Calculated properties

| Compound | Symmetry | Case | experimental value | Method | Remark | Magnetic moment per atom [μB/atom] |
|---|---|---|---|---|---|---|
| CoAu7 | Fm-3m | - | - | DFT (r2SCAN) | not the ground state; doubtful | 0.3 |
| C6H6Cl6FeO9Ru2 | P-1 | - | - | TASK | - | 0.1 |
| L12-ordered CoPt3 | - | - | saturation moment per atom = 0.7 μB | DFT (r2SCAN) | - | 0.7 |
| PdRu7Ge4 | P-3m1 | - | - | HISS | - | 0.2 |
| Na3Mn2AsO6 | C2/m | - | - | DFT (PBEsol) | - | 0.0 |
| Mn6Co7 | R-3m | - | - | DFT (PBEsol) | doubtful: the run may have ended in a false, metastable or unconverged electronic or spin state | 1.6 |
| Gd2S2Te | P-3m1 | - | - | PBEsol+U+SOC | - | 2.8 |
| Sr4Cr2C | I41/amd | - | - | MS-PBEl | not the ground state | 1.6 |
| Mn3Ge | P63/mmc | at 4 GPa | Mn3Ge (D0_22, I4/mmm) at ambient pressure: saturation moment per atom = 0.23 μB (298 K, composition Mn3.4Ge) | SOGGA | - | 1.1 |
| HfCr3N2 | P4mm | - | - | DFT (r2SCAN) | doubtful | 0.4 |
| MnCo2Ga3 | P4/mmm | at 4 GPa | - | DFT (PBEsol) | - | 0.4 |
| NpSe | Fm-3m | - | - | DFT (r2SCAN) | - | 2.2 |
| MnCo5Tl6 | Cmmm | - | - | hybrid DFT (HSE06) | - | 1.2 |
| Li2RuO3 | Immm | - | - | hybrid DFT (HSE06) | - | 0.3 |
| VPtS4 | P-3m1 | - | - | DFT (PBEsol) | - | 0.2 |
| Nb4Mn3Fe | Pmmm | +1.6% biaxial strain in the (010) plane | - | TM | - | 0.1 |
| MoAu5 | P-62m | -1% biaxial strain in the (0001) plane | - | DFT (PBEsol) | - | 0.1 |
| Mn3PtPdNi7 | Pmmm | - | - | SOGGA | - | 1.2 |
| UAgSn | P63/mmc | - | - | SCAN+rVV10 | - | 1.1 |
| HfTiVTe6 | P3m1 | +1.6% biaxial strain in the (0001) plane | - | PBEsol+SOC | - | 0.1 |
| CrCu2ZnN | P4/mmm | -3% biaxial strain in the (001) plane | - | PBEsol+SOC | - | 0.2 |
| Co4Ag3 | I4/mmm | - | - | v2-sregTM | - | 1.0 |
| V3Ti2Se7Te3 | P3m1 | on the lattice of Hf3Ti2Se7Te3 | - | r2SCAN+rVV10 | - | 0.2 |
| Mn2NiZnC | P4/mmm | spins 120° spiral | - | AM05 | - | 0.0 |
| MnPd4CuGa2 | P4/mmm | - | - | DFT (PBEsol) | - | 0.0 |
| Ni3AgCu4 | P2/m | - | - | mBEEF | - | 0.2 |
| V3S3Se2Te | P3m1 | - | - | rev-vdW-DF2 | - | 0.2 |
| Na2AuCoO4 | Pm | -2% biaxial strain in the (100) plane | - | DFT (r2SCAN) | - | 0.0 |
| HfTi2Cr2N5 | R3m | R3m order with 20% unlike pairs | - | HSEsol | - | 0.5 |
| MnCoSn2 | P6/mmm | spins 120° order | - | DFT (r2SCAN) | - | 0.0 |
| Co3Pt2Pd5 | P4/mmm | - | - | optPBE-vdW | - | 0.8 |
| Pb3HfTiMnO9 | P3m1 | - | - | hybrid DFT (HSE06) | - | 0.2 |